Calculated properties

Y2ScN3 (No. 71)
functional: MACE-MPA-0 (machine-learned potential)
remark: without LO-TO splitting
top zone-centre optical mode: 516 cm-1

TiRh2Sn (I4/mmm), Mn substituting for Ti, 1 in 8
functional: DFT (PBEsol)
mean density of states in a window of roughly ±0.4 eV centred on EF: 0.553 states/eV per atom
spin polarisation of the electronic states near the Fermi level: 6.30 %
total spin magnetic moment of the cell: 4.238 μ_B
largest local magnetic moment (spin contribution): 3.732 μ_B

TaWMo5 (No. 107), neutral Mo vacancy (site 5 of 5), 35-atom cell, chemical potentials of the pure elements
functional: DFT (r2SCAN)
energy of formation: 3.75 eV

Ba2IrO4 (P4/mmm)
functional: DFT-LDA
remark: not the ground state; doubtful: the moment doesn't fit the electron count, so bands are partly filled on this k-mesh
largest local magnetic moment (spin contribution): 1.450 μ_B
lab value: Ba2IrO4 (I4/mmm): ordered moment = 0.34 μB (for Ir, muon spin rotation)

Hf4C2AsS (P-6m2), (11-20) surface, 8.4 Å film
functional: hybrid DFT (HSE06)
remark: doubtful: it includes the strain energy of another functional's geometry
surface energy: 2.37 J/m^2

CoPt4 (I4/mmm)
functional: DFT (r2SCAN)
mean density of states in a window of roughly ±0.4 eV centred on EF: 1.070 states/eV per atom
spin polarisation of the electronic states near the Fermi level: -25.99 %
largest local magnetic moment (spin contribution): 2.239 μ_B

C38-type MnAlGe, Si atom occupying a Mn lattice site, substitution level 1/8
functional: DFT (PBEsol)
mean density of states in a window of roughly ±0.4 eV centred on EF: 0.535 states/eV per atom
spin polarisation of the electronic states near the Fermi level: -28.43 %
total spin magnetic moment of the cell: 10.53 μ_B
largest local magnetic moment (spin contribution): 1.982 μ_B

Sn2PtS6 (No. 148), 2D slab, 1L
functional: rev-vdW-DF2
electron affinity (EA): 4.85 eV

AgCu2 (No. 139)
functional: hybrid DFT (HSE06)
remark: doubtful: it includes the strain energy of another functional's geometry
E_form: 0.07 eV per atom

ordered Cd0.25Zn0.75Se (No. 121)
functional: HSEsol
atomic volume: 23.6 Å³ per atom

SnSi7Ge8 (Amm2), neutral Sn-on-Si antisite (site 2 of 4), 32-atom cell
functional: DFT (PBEsol)
computed maximum gap around the Fermi energy: 0.278 eV
computed ε(lowest unoccupied) − ε(highest occupied): 0.278 eV

Na2US3 (No. 12), (010) surface plane, 17.8 Å thick layer
functional: rVV10
work function: 3.93 eV

MgScS2 (No. 166)
functional: mBEEF
remark: doubtful: it includes the strain energy of another functional's geometry
E_form: -1.71 eV per atom

Hf2PdCu (P4/mmm), (110) surface, 9.2 Å film
functional: DFT (PBEsol)
work function: 4.03 eV

HfRuSb (No. 216), (110) surface plane, 4.4 Å thick layer
functional: TM
remark: doubtful: it includes the strain energy of another functional's geometry
surface energy: 1.77 J/m^2

LiPrO2 (No. 14), (001) surface plane, 5.5 Å thick layer
functional: DFT (PBEsol)
surface energy: 0.84 J/m^2

L10 AuCu, Ti atom occupying a Cu lattice site, substitution level 1/16
functional: DFT-LDA
mean density of states in a window of roughly ±0.4 eV centred on EF: 0.341 states/eV per atom

LiLuSTe (No. 156), (11-20) surface plane, 8.2 Å thick layer
functional: PET-OMAD-S+D3(BJ) (machine-learned potential)
surface energy: 0.76 J/m^2

CeRuAsO (No. 129), (100) surface plane, 12.2 Å thick layer
functional: DFT (PBEsol)
work function: 3.74 eV

ordered Ga0.4Al0.6As0.8Sb0.2 (No. 44), (010) surface plane, 4.1 Å thick layer
functional: DFT (PBEsol)
surface energy: 0.60 J/m^2

Ba2Ru7O18 (No. 2), Au atom occupying a Ru lattice site (site 4 of 4), substitution level 1/7
functional: MACE-MPA-0 (machine-learned potential)
ΔE_sub: 3.25 eV

MgYHgTl (No. 216), (110) surface plane, 12.7 Å thick layer
functional: SevenNet-0 (machine-learned potential)
surface energy: 0.50 J/m^2

Fe2CoSn (F-43m)
functional: DFT (r2SCAN)
mean density of states in a window of roughly ±0.4 eV centred on EF: 0.725 states/eV per atom
spin polarisation of the electronic states near the Fermi level: -52.30 %
largest local magnetic moment (spin contribution): 2.955 μ_B

Mg2Ag2In (No. 127)
functional: PET-OMat-S (machine-learned potential)
E_form: -0.17 eV per atom